Computed values

DFT-PBEsol run on NiPtGeSi (Pmn21) finished: lattice constant a = 3.509 Å, lattice constant b = 5.509 Å, lattice constant c = 5.830 Å, density = 10.45 g/cm³, mean distance to the nearest neighbour = 2.399 Å, shortest distance from Ni to its first shell of neighbours = 2.370 Å
DFT (LDA) run on rock-salt PbTe (Fm-3m), +2.4% uniaxial strain along [001], other dimensions held (remark: without LO-TO splitting) finished: top optical phonon = 46 cm-1; vs expt.: unstrained PbTe (Fm-3m): highest zone-centre phonon 31.69 cm⁻¹ (300 K, zone-centre TO phonon)